{"compound": "Mo₅B₆", "space_group": "Cmmm, No. 65", "system": "Mo-site vanadium (site 1 of 3), dopant: V, 10%", "method": "DFT (PBEsol)", "near-Fermi-level density of states (DOS, window half-width ≈ 0.4 eV) [states/eV per atom]": 0.395}
{"compound": "TaNbC2", "space_group": "P-6m2", "system": "P substituting for C (next to 3 Nb and 2 Ta), 1 in 16", "method": "SevenNet-l3i5 (machine-learned potential)", "energy of substitution [eV]": 0.59}
{"compound": "Bi₂Sb₂STe₅", "space_group": "Pm, No. 6", "method": "PBE0@PBE", "calculated E_g [eV]": 1.07}
{"compound": "In5GaSb3As3", "space_group": "Cm", "method": "DFT (PBEsol)", "alloy formation enthalpy from the Cm parent compounds In₅GaAs₆ and In₅GaSb₆ [meV per atom]": 14.74}
{"compound": "Nb₄CoSi", "space_group": "P4/mcc, No. 124", "system": "Si-site Al, 1-in-4 replacement", "method": "DFT (PBE)", "near-Fermi-level density of states (DOS, window half-width ≈ 0.4 eV) [states/eV per atom]": 0.907}
{"compound": "In₃GaO₆", "space_group": "R3, No. 146", "system": "Ga-site Ge, 1-in-4 replacement", "method": "DFT (PBE)", "unit-cell edge length a [Å]": 5.468, "unit cell dimension c [Å]": 14.47, "doped-site bond distance d_avg, averaged over the 6 nearest neighbours [Å]": 1.980, "lattice volume change on a per-atom basis [%]": 0.714}
{"compound": "HgTe", "space_group": "F-43m", "experiment": "band gap = 0.0 eV (zincblende, 298 K, zero-gap, direct)", "method": "PBEsol0", "remark": "doubtful: the run may have ended in a false, metastable or unconverged electronic or spin state", "calculated E_g [eV]": 0.00}
{"compound": "2H-tungsten diselenide", "system": "W-site Nb, 1-in-8 replacement", "experiment": "undoped WSe2 (2H, P63/mmc): band gap = 1.2 eV", "method": "DFT (PBE)", "calculated widest DOS gap near the Fermi level E_F [eV]": 0.747, "calculated E_LUMO − E_HOMO [eV]": 0.000}
{"compound": "CdGeBrCl₅", "system": "2D slab", "method": "r2SCAN meta-GGA", "remark": "doubtful: it includes the strain energy of another functional's geometry", "mixing energy relative to isostructural CdGeBr₆ and CdGeCl₆ sheets [meV per atom]": 1.404}
{"compound": "niobium dioxide", "space_group": "C2/m, No. 12", "system": "(0 0 1) facet, 18.9-Å-thick slab", "method": "DFT (PBE)", "remark": "doubtful: it includes the strain energy of another functional's geometry", "E_surf [J/m^2]": 0.90}
{"compound": "W₂MoGeSi₅", "space_group": "Cm, No. 8", "system": "(0 1 0) facet, 6.8-Å-thick slab", "method": "DFT (PBEsol)", "electron work function [eV]": 4.39}
{"compound": "Na₂HCl", "space_group": "C2/m, No. 12", "system": "Cl-site S, biaxial ε_∥ = +0.5% in (101̄0) ({211} in cubic indices), 1/9 substitution", "method": "DFT (PBE)", "energy of substitution [eV]": 3.28}
{"compound": "GeZrO₄", "space_group": "P2₁/m, No. 11", "system": "(0 1 0) facet, 3.7-Å-thick slab", "method": "DFT (PBE)", "calculated lowest direct bandgap [eV]": 3.787}
{"compound": "Sc₂InGaO₆", "space_group": "R3, No. 146", "method": "DFT (PBEsol)", "unit-cell edge length a [Å]": 5.279, "unit cell dimension c [Å]": 14.13}
{"compound": "palladium silicide", "space_group": "Fm3̄m, No. 225", "system": "Pd-site Ag, 1-in-16 replacement", "method": "AM05", "remark": "doubtful: it includes the strain energy of another functional's geometry", "energy of substitution [eV]": 1.60}
{"compound": "Y₄O₄TeSe", "space_group": "Cmmm, No. 65", "method": "DFT (PBEsol)", "transverse acoustic velocity v_T in polycrystalline form [km s⁻¹]": 2.609, "θ_D^el [K]": 331.7}
{"compound": "WMoC", "space_group": "P2₁2₁2, No. 18", "method": "vdW-DF-cx", "remark": "doubtful: it includes the strain energy of another functional's geometry", "formation enthalpy [eV atom⁻¹]": -0.16}
{"compound": "HfZrCN", "space_group": "Pmn2₁, No. 31", "method": "DFT (PBEsol)", "remark": "doubtful: it includes the strain energy of another functional's geometry", "formation enthalpy [eV atom⁻¹]": -1.34}
{"compound": "Cd2AsBr", "space_group": "P3m1", "system": "neutral As-on-Cd antisite (4-fold site), 36-atom cell, from the pure elements", "method": "DFT (PBE)", "remark": "doubtful: it includes the strain energy of another functional's geometry", "formation energy [eV]": 0.84}
{"compound": "WMo2C3", "space_group": "P-6m2", "system": "(11-20) surface, 7.2 Å film", "method": "DFT-LDA", "electron work function [eV]": 4.70}
{"compound": "CoCrSi₂", "space_group": "P2₁, No. 4", "system": "(0 0 1) facet, 13.7-Å-thick slab", "method": "DFT (PBE)", "near-Fermi-level density of states (DOS, window half-width ≈ 0.2 eV) [states/eV per atom]": 0.654, "spin polarization near E_F [%]": -21.37, "maximum spin magnetic moment on a single atom [μ_B]": 2.636}
{"compound": "HZO", "space_group": "P2₁/m, No. 11", "system": "(0 1 0) facet, 5.4-Å-thick slab", "method": "DFT (PBEsol)", "VBM depth below vacuum [eV]": 5.84}
{"compound": "WMoO₄", "system": "Mo-site Nb in a sheet, 1-in-6 replacement", "method": "AM05", "remark": "doubtful", "net spin magnetic moment per cell [μ_B]": 0.010, "maximum spin magnetic moment on a single atom [μ_B]": 0.001}
{"compound": "ε-indium monoselenide", "space_group": "P6̄m2, No. 187", "system": "2D slab, 3 monolayers", "method": "PBE+D3(BJ)", "VBM depth below vacuum [eV]": 5.48}